HSE gives Ag$_{3}$SO$_{4}$F (P-43m) a volume of 14.3 Å³/atom.
HSE predicts that germanium(II) selenide (P6$_{3}$/mmc) (-1.2% biaxial strain in the (10-10) plane) has a volume of 22.2 Å³/atom. Measurements on unstrained GeSe (Pnma) find a volume of 22.57 Å³/atom (diffraction).
r²SCAN gives Mg$_{2}$ZnBN$_{3}$ (P6$_{3}$/mmc) a volume of 12.1 Å³/atom.
SevenNet-l3i5+D3(BJ) (machine-learned potential) gives NaBaHfNbO$_{6}$ (F-43m) a volume of 13.7 Å³/atom.